monoclinic InAl₃Sb₂As₂ in C2, S_{Sb} center, 1 in 8 by PBE+D3 (remark: doubtful) -> net spin magnetisation per cell 0.331 μB, largest atomic spin magnetic moment 0.106 μB
orthorhombic MnFeNi(1 1 0) surface in Pmmm, 8.0 Å film by GGA-PBEsol (remark: doubtful) -> net magnetic moment μ 0.58 μB per atom
rhombohedral Si₅GeN₈ in R-3m by GGA-PBE -> theoretical density 4.415 g/cc, mean nearest-neighbour distance 1.828 Å, unit-cell edge length a 5.562 Å, c-axis lattice parameter 13.69 Å, average nearest-neighbor distance around Ge (CN = 4) 1.965 Å, average nearest-neighbor distance around Si (CN = 4) 1.856 Å
TiSSe in R3m, sheet, 3 layers by PBE+D3(BJ) (remark: doubtful) -> ionisation energy 6.10 eV
rhombohedral ScBi₂FeO₆ in R3, neutral Fe_{Bi} center (site 1 of 2), 30-atom cell, from the pure elements by DFT-LDA (remark: doubtful: it includes the strain energy of another functional's geometry) -> energy of formation 1.62 eV
trigonal HgZnSSe in P3m1, Al_{Zn} center, 1 in 9 by GGA-PBEsol -> unit-cell edge length a 4.042 Å, c-axis lattice parameter 6.805 Å, avg. dopant–NN distance (4 neighbors) 2.367 Å, relative change in volume per atom 1.215 %
tetragonal SnSe₂ in I4₁/amd, Al_{Sn} center, 1 in 8 by SCAN (remark: doubtful: it includes the strain energy of another functional's geometry) -> energy of substitution -0.57 eV
B2 FeAl(1 1 0) surface, 8.2 Å film by r²SCAN -> computed band gap 0.00 eV; vs experiment: bulk FeAl (Pm-3m): band gap = 0 eV (metallic, no gap)
cubic Ta₄Co₂N in Fd-3m, neutral Ta_{Co} center, 28-atom cell by GGA-PBE -> mean radial displacement of the defect's first coordination shell (positive outward) 0.022 Å, largest atomic shift in the host crystal 0.304 Å
fluorite-type Al₂Cu(1 1 0) surface, 4.1 Å film by GGA-PBEsol -> mean nearest-neighbour distance 2.464 Å, slab thickness between the outermost nuclei 2.094 Å, shortest interatomic distance 2.464 Å
Ti3Nb3Al2C4 in P-3m1 by PET-OMat-S (machine-learned potential) -> G_VRH 120.0 GPa, modulus of elasticity (Hill average) 291.6 GPa, C11 330.4 GPa, C12 89.80 GPa, C13 97.86 GPa, C33 304.3 GPa
W3Ge2Si4 in C2/m, Al substituting for Si (next to 2 Ge, 3 Si and 5 W), 1 in 12 by SevenNet-l3i5 (machine-learned potential) -> energy of substitution -0.23 eV
monoclinic BeZnSTe(0 1 0) surface in Cm, 3.9 Å film by DFT-LDA -> ionisation energy 6.02 eV
rhombohedral Zr₄WC₅ in R-3m, neutral Va_{Zr} center (site 2 of 2), 30-atom cell, from the pure elements by r²SCAN -> energy of formation 9.40 eV
trigonal TaSi₂ in P3₂12, neutral Va_{Si} center (site 1 of 2), 27-atom cell by r²SCAN -> mean radial displacement of the defect's first coordination shell (positive outward) -0.032 Å, largest atomic shift in the host crystal 0.109 Å
NbWS2Se2 in P-6m2 by DFT-LDA (remark: doubtful) -> density of electronic states g(E) within roughly 0.4 eV on either side of the Fermi level 0.399 states/eV per atom